PBE+D3(BJ) gives ordered WS1.5Se0.5 (#156) a lattice constant a of 3.182 Å and a unit cell dimension c of 12.28 Å.
As measured, SiSe2 (phase not stated) has a band gap of 2.4 eV. r2SCAN+D3(BJ) predicts that SiSe2 (C2/c) has a calculated E_gap of 2.06 eV.
r2SCAN meta-GGA gives Al2YLaO6 (#155) an effective mass of electrons of 1.78 mₑ.
DFT (PBEsol) gives PdBaLiH3 (#194) a θ_D from elastic constants of 273.9 K.
Experimentally, CdO (Fm-3m) has a mean surface energy of 0.5 J/m² (rough surface enthalpy from heat of dissolution of powder, heat of solution calorimetry). r2SCAN meta-GGA predicts that the (110) face of rock-salt CdO (8.3 Å film) has a surface energy of 1.50 J/m².
DFT (PBEsol) predicts that a neutral Si vacancy in YRu2Si2 (I4/mmm) (25-atom cell) has an average outward breathing displacement of the defect's nearest neighbours of -0.127 Å and a maximum atomic displacement in the host lattice of 0.134 Å.
r2SCAN+rVV10 predicts that the (11-20) face of TiSi3C4 (#156) (7.8 Å film) has a VBM depth below vacuum of 4.88 eV.
In experiments on ZnTe (F-43m), the electron affinity is 3.53 eV. DFT (PBE) predicts that the (10-10) face of wurtzite ZnTe (11.3 Å film) has an EA of 3.62 eV.